| formula | space group | system | theory | remark | result | measured |
|---|---|---|---|---|---|---|
| MnFeNi6 | P4/mmm | +0.5% biaxial strain in the (100) plane | GGA-PBEsol | - | calculated band gap 0.0 eV | - |
| MoSeTe | - | freestanding sheet | DFT-LDA | doubtful: it includes the strain energy of another functional's geometry | energy of formation -0.4 eV per atom | - |
| orthorhombic ordered Cd0.8Hg0.2Te | Imm2 | under uniaxial strain of +1% in the [100] direction | r²SCAN | - | longest distance from Cd to its first shell of neighbours 2.846 Å; mean transverse strain -0.338 % | - |
| trigonal Cl6Cs2WZr | P-3m1 | - | GGA-PBEsol | - | volume 27 Å³ per atom | - |
| HfTi3O8 | Cmmm | +3% biaxial strain in the (100) plane | r²SCAN | doubtful | mean electron mass 1.18 electron masses | - |
| trigonal ordered In0.5Ga0.25Al0.25N | P3m1 | (0001)-plane biaxial strain: +0.5% | GGA-PBEsol | - | mean electron mass 0.09 electron masses | - |
| monoclinic C2SiZr | Cm | - | PET-MAD-S 1.6 (machine-learned potential) | - | shear modulus (Hill average) 120.8 GPa; Young's modulus (Hill average) 296.0 GPa; Poisson's ratio (Hill average) 0.225; longitudinal speed of sound in a polycrystal 8.359 km/s; transverse speed of sound in a polycrystal 4.981 km/s; elastic Debye temperature 712.8 K | - |
| InAl3Sb2As2 | Amm2 | - | GGA-PBEsol | - | energy of formation -0.2 eV per atom | - |
| monoclinic O2Si | C2 | (001)-plane biaxial strain: +0.75% | GGA-PBE | - | longest distance from Si to its first shell of neighbours 1.654 Å; strain normal to the (001) plane -0.587 % | - |
| 4H-SZn | - | (0001)-plane biaxial strain: +0.8% | PET-OMat-S+D3(BJ) (machine-learned potential) | without LO-TO splitting | top optical phonon 343 cm⁻¹ | unstrained SZn (F-43m): highest zone-centre phonon = 277 cm⁻¹ (Raman scattering at room temperature) |
| orthorhombic CoPW | Pnma | (001)-plane biaxial strain: +0.5% | SevenNet-l3i5 (machine-learned potential) | - | volume 12 Å³ per atom | - |
| rhombohedral ordered Si0.5Sn0.5 | R3m | (0001)-plane biaxial strain: -1% | GFN1-xTB (tight binding) | - | volume 27 Å³ per atom | - |
| SnGeSi2O8 | P1 | -2.4% biaxial strain in the (001) plane | GGA-PBEsol | doubtful | hole mass (harmonic mean over directions) 3.066 m_e | - |
| ZnV2O6 | C2 | +2.25% biaxial strain in the (001) plane, other dimensions held | MACE-MPA-0 (machine-learned potential) | - | energy relative to the unstrained cell 7.956 meV/atom; mean in-plane stress, positive in tension 3.584 GPa | - |
| rhombohedral ordered MgGe0.5Si0.5O3 | R3 | (0001)-plane biaxial strain: +1% | GGA-PBEsol | - | hole mass (harmonic mean over directions) 2.334 m_e; energy relative to the unstrained cell 2.770 meV/atom; mean in-plane stress, positive in tension 4.886 GPa | - |
| trigonal CdS | P3m1 | (0001)-plane biaxial strain: -1.5% | r²SCAN | - | hole mass (harmonic mean over directions) 0.389 m_e; energy relative to the unstrained cell 3.904 meV/atom; mean in-plane stress, positive in tension -1.491 GPa | unstrained CdS (wurtzite, zincblende): hole mass = 0.8 m_e (300 K) |
| tetragonal CNTi2 | P4/mmm | - | GGA-PBE | without LO-TO splitting | top optical phonon 594 cm⁻¹ | - |
| trigonal PbSSeZn | P3m1 | 2 GPa | WC | - | volume 27 Å³ per atom | - |
| trigonal Al5GaN6 | P31m | - | GGA-PBEsol | - | volume 11 Å³ per atom | - |
| wurtzite GaP | P63mc | - | PET-MAD-S 1.6 (machine-learned potential) | - | energy relative to the R-3m structure -123.0 meV/atom | - |
| rhombohedral Ge5Si9 | R3m | (10-10)-plane biaxial strain: +0.5% | PET-MAD-S 1.6 (machine-learned potential) | - | volume 21 Å³ per atom | - |
| Li4Ti3Cr5O16 | Cm | - | PBE+U | - | lattice constant a 10.20 Å; lattice constant b 5.911 Å; lattice constant c 9.553 Å; β of the conventional cell 90.20 ° | - |
| SrPbHf2O6 | I-42m | - | HSE06@PBE | - | calculated band gap 4.7 eV | - |
| monoclinic PtS2Se2Ta | C2/m | - | PBE+D3(BJ) | - | density of states within about 0.2 eV of the Fermi level 0.586 states/eV per atom | - |